Calculated properties

* Pb4V2O21Se6 (space group Fdd2): PBE+U formation energy -1.52 eV/atom
* NaBrO3 (space group P213): HSE formation energy -0.51 eV/atom; vs experiment: formation enthalpy = -334.1 kJ/mol, or -0.6925 eV/atom (298.15 K, National Bureau of Standards evaluation of thermochemical measurements)
* filled skutterudite Fe4LaSb12: LAK formation energy 0.04 eV/atom
* GaY (space group Cmcm): vdW-DF3-opt2 formation energy -0.70 eV/atom; vs experiment: formation enthalpy = -140 kJ/mol (powder, high-temperature direct synthesis calorimetry)
* CuMg2 (space group Fddd): AM05 formation energy -0.07 eV/atom; vs experiment: formation enthalpy = -26.4 kJ/mol (powder, solution calorimetry in liquid tin)
* CuLa3O2S3 (space group Pnma): PBE0 formation energy -2.63 eV/atom
* SnGeS3 (space group P21/c): r²SCAN+D4 formation energy -0.46 eV/atom
* Ag2Y (space group I4/mmm): r²SCAN formation energy -0.32 eV/atom; vs experiment: formation enthalpy = -79.8 kJ/mol, or -0.2757 eV/atom (high-temperature direct synthesis calorimetry)
* Cd4As2I3 (space group Pa-3): BLYP formation energy -0.40 eV/atom
* RbH3Se2O6 (space group P212121): vdW-DF2 formation energy -1.08 eV/atom
* skutterudite IrAs3: vdW-DF-cx formation energy -0.40 eV/atom
* SbAs (space group R3m): HSE formation energy 0.01 eV/atom
* Co3Lu (space group R-3m): revPBE+D3 formation energy -0.21 eV/atom
* ZB GaAs, r2SCAN-optimized structure: RPA (remark: from grey As) formation energy -0.44 eV/atom; vs experiment: formation enthalpy = -74 kJ/mol (zincblende)
* ThOTe (space group P4/nmm): GGA-PBE formation energy -2.61 eV/atom
* AgTe (space group Pnma): r²SCAN formation energy -0.06 eV/atom
* CdYCsSe3 (space group Cmcm): LAK formation energy -1.57 eV/atom
* akimotoite (MgSiO3) (space group R-3): optB86b-vdW formation energy -2.89 eV/atom; vs experiment: formation enthalpy = -1486.6 kJ/mol (ilmenite, 298.15 K)
* EuLiPSe4 (space group Ama2): HSEsol formation energy -1.04 eV/atom
* antifluorite Li2S (space group Fm-3m): HSE formation energy -1.45 eV/atom; vs experiment: formation enthalpy = -441.4 kJ/mol (298 K)
* cubic Laves phase Fe2Zr: LAK formation energy -0.13 eV/atom; vs experiment: formation enthalpy = -75 kJ/mol
* natrotantite (Ta4Na2O11): LDA formation energy -3.06 eV/atom
* C54 TiSi2 (space group Fddd): revPBE+D3 formation energy -0.78 eV/atom; vs experiment: formation enthalpy = -170 kJ/mol (give or take 0.029, by high-temperature calorimetry)
* Ga3Ce3Ge2O10S3 (space group P-62c): vdW-DF3-opt2 formation energy -2.21 eV/atom